Simulation summary

triclinic Hg7Cd4PdTe8S4 (P1) was studied in r2SCAN+rVV10, where its net magnetization equals 0.00 μ_B/atom.
triclinic Ir2OsTe8 (P-1) was studied in r2SCAN+rVV10, where its theoretical density equals 9.87 g/cm3, its decomposition energy (negative if stable) equals 7 meV/atom, its cohesive energy equals 4.22 eV atom⁻¹ and its DOS at the Fermi level equals 0.09 per eV per atom.
tetragonal Pd4Se (102) (P-421c) was studied in the study of adsorption in HSE06 (starting from r2SCAN's structures), where its O adsorption energy (HSE06) equals 1.90 eV.
Within r2SCAN+U with independent particles and HSE06's gap, where absorption reaches 1 per μm, monoclinic Ga4V2O9 (C2/m) (gap: HSE06, wavelength: 589, thickness: 500) is found to have an E(α = 1 μm⁻¹) of 3.32 eV.
Within r2SCAN, Li2Ge2O5 (Ccc2) is found to have a V/N of 12.5 Å³/atom.
Within r2SCANh, orthorhombic Sr24ZrGe7O40 (Imm2) is found to have a net magnetization of 0.00 μ_B/atom.
Within r2SCAN, orthorhombic HoFe6Ga6 (Immm) is found to have a bulk modulus B0 of 128 GPa.
ReGa2 (Fddd) was studied in r2SCAN, where its calculated energy gap equals 0.00 eV.
CaTi2N3 (Immm) was studied in the RPA on formation and cohesion (on r2SCAN's orbitals) (remark: from hcp Ti), where its formation energy in the random phase approximation equals -1.50 eV atom⁻¹.
Within the study of doping limits (r2SCAN+rVV10, against HSE06's band edges), CaSc2Te4 (C2/m) is found to have a p-type doping limit above the VBM of -0.03 eV and an E_CBM − E_pin for n-type doping of 0.17 eV.
Within r2SCAN+rVV10, monoclinic Ca2P2Se6 (P21/c) is found to have a V/N of 24.7 Å³/atom. Measurements on it find a volume of 24.90 Å³/atom (diffraction).
Within the study of doping limits (r2SCAN+rVV10, against HSE06's band edges), orthorhombic TlCa2Cl5 (Cmcm) is found to have an E_CBM − E_pin for n-type doping of 1.77 eV and a p-type doping limit above the VBM of 0.82 eV.
rhombohedral Fe4CoGa2 (R-3m) was studied in r2SCAN, where its shear modulus equals 65 GPa and its modulus of elasticity in tension equals 170 GPa.
Within r2SCAN+U+rVV10, rhombohedral Sb2Te3 (R-3m) is found to have a net magnetization of 0.00 μ_B/atom.
Within HSE06, rhombohedral AlSiSe (R-3m) is found to have a calculated energy gap of 1.92 eV.
Ag2HgGeTe3S (Cm) was studied in G0W0 with spin-orbit coupling, where its calculated energy gap equals 0.63 eV.